GGA-PBEsol gives ordered Ga₀.₅Al₁.₅O₃ (space group R3) (uniaxially strained by +2% along [112̄0]) a theoretical minimum direct band gap of 4.659 eV. As measured, Ga0.5Al1.5O3 (alloy, R-3c) has a band gap of 7.88 eV (film, XPS energy-loss onset).
GW (G₀W₀@LDA) predicts that AlN (space group F-43m) has a theoretical minimum direct band gap of 5.622 eV. In experiments on AlN (F-43m), the smallest direct gap is 5.93 eV (film, spectroscopic ellipsometry).
PBE0@PBE predicts that Ge₄SSe₂Te (space group Pm) (uniaxially strained by -1.5% along [100]) has a theoretical minimum direct band gap of 1.823 eV.
HSE06@PBE predicts that a sheet of SiP (+2% equibiaxial in-plane strain) has a theoretical minimum direct band gap of 2.370 eV.
GW (G₀W₀@PBE) gives Mg₃SeTe₂ (space group P3m1) (+1% biaxial strain parallel to (0001), zero out-of-plane strain) a theoretical minimum direct band gap of 3.054 eV.
PW91 gives MgZnGe2O6 (space group R3) a theoretical minimum direct band gap of 3.178 eV.
GGA-PBE predicts that LuBiSc₂O₆ (space group P4/mmm) (lattice parameters set to LuBiAl₂O₆ values) has a theoretical minimum direct band gap of 1.438 eV.
HSE06@PBE gives AlBN₂ (space group P3m1) (under 20 GPa pressure) a theoretical minimum direct band gap of 6.400 eV.
PW91 gives BaB₂ZrO₆ (space group R3̄) ((0001) biaxial strain, ε = -3%) a theoretical minimum direct band gap of 4.699 eV.
PBE0 gives MgScGaSnN4 (space group Pm) a theoretical minimum direct band gap of 3.181 eV.
HSE06@PBE gives CdSnO3 (space group Cm) (+2% biaxial strain in the (100) plane, other dimensions held) a theoretical minimum direct band gap of 1.635 eV. As measured, unstrained CdSnO3 (Pnma) has an optical gap of 3.0 eV (at an unstated temperature).
GGA-PBEsol gives Ge₂Sb₂Se₅ (space group Cm) (+1.6% biaxial strain parallel to (010), zero out-of-plane strain) (remark: doubtful: the gap is so narrow that the bands may be crossed or inverted) a theoretical minimum direct band gap of 0.191 eV.
PBE0@PBE predicts that K₃Ta₂NbO₉ (space group P4/mmm) (under +2.25% shear between [100] and [001]) has a theoretical minimum direct band gap of 4.706 eV.
LDA+SOC predicts that ordered Ge₀.₇₅Si₀.₂₅ (space group P4̄m2) has a theoretical minimum direct band gap of 0.357 eV.
GGA-PBEsol predicts that a sheet of LaScGeI₂ (lattice parameters set to LaYGeI₂ values) has a theoretical minimum direct band gap of 0.614 eV.
HSE06@PBE gives ZnSiN₂ (space group R3̄m) (lattice parameters set to ZnGeN₂ values) a theoretical minimum direct band gap of 3.405 eV.
r2SCAN meta-GGA predicts that Al3B5N8 (space group Pmm2) (at 6 GPa) has a theoretical minimum direct band gap of 3.564 eV.
LDA (VWN) gives WMoS2Se2 (space group P-6m2) (-3% biaxial strain in the (0001) plane) a theoretical minimum direct band gap of 1.141 eV. As measured, WMoS2Se2 (alloy, P63/mmc) has an optical gap of 1.74 eV (nanostructure, UV-Vis absorbance).
HSE06@PBE predicts that 3C-SiC ((001) biaxial strain, ε = +3%) has a theoretical minimum direct band gap of 5.645 eV. As measured, unstrained SiC (3C, F-43m) has a smallest direct gap of 6.0 eV (298 K).
PBE+D3 gives MgZn₄CdSe₆ (space group C2) a theoretical minimum direct band gap of 1.321 eV.
MS2 predicts that Sr₃HfTiO₇ (space group I4mm) has a theoretical minimum direct band gap of 2.518 eV.
GW (G₀W₀@PBE) gives orthorhombic GeS (space group Pnma) ((100) biaxial strain, ε = +2%) a theoretical minimum direct band gap of 1.938 eV. Measurements on unstrained GeS (Pnma) find a smallest direct gap of 1.6 eV (single crystal, room-temperature absorption).
r²SCAN+D3(BJ)-ATM predicts that CdCl₂ (space group R3̄m) ((0001) biaxial strain, ε = -1%) has a theoretical minimum direct band gap of 4.389 eV. In experiments on unstrained CdCl2 (R-3m), the band gap is 6.4 eV (single crystal, near-normal-incidence reflectance).
GW (G₀W₀@PBE) gives fluorite MgF₂ (space group Fm3̄m) (uniaxially strained by -2% along [110]) a theoretical minimum direct band gap of 10.68 eV. Experimentally, unstrained MgF2 (P42/mnm) has an optical gap of 11.8 eV (single crystal).
HSE06+D3(BJ) gives MgCd₂HgTe₄ (space group Cm) (uniaxially strained by -2.4% along [001]) a theoretical minimum direct band gap of 1.436 eV.
GW (G₀W₀@LDA) predicts that Sc3C2I (space group P-3m1) has a theoretical minimum direct band gap of 1.184 eV.
HSEsol gives Li₅NCl₂ (space group R3̄m) a theoretical minimum direct band gap of 3.142 eV.
HSE06@PBE predicts that hexagonal BN ((0001) biaxial strain, ε = +0.5%) has a theoretical minimum direct band gap of 4.774 eV. In experiments on BN (hexagonal (h-BN), P63/mmc), the smallest direct gap is 6.45 eV (film, doped, 300 K, photocurrent excitation spectroscopy).
HSEsol gives BaSrTi2O6 (space group Cm) a theoretical minimum direct band gap of 4.018 eV. Experiment gives BaSrTi2O6 (alloy, Pm-3m) a smallest direct gap of 3.96 eV (film, optical transmittance).
GW (G₀W₀@PBEsol) predicts that Y₂O₂Te (space group I4/mmm) has a theoretical minimum direct band gap of 3.254 eV.
HSE06 hybrid DFT predicts that K5PS4Cl2 (space group Amm2) has a theoretical minimum direct band gap of 4.007 eV.
SCAN gives Ga₅P₂As₂Sb (space group I4̄m2) a theoretical minimum direct band gap of 0.717 eV.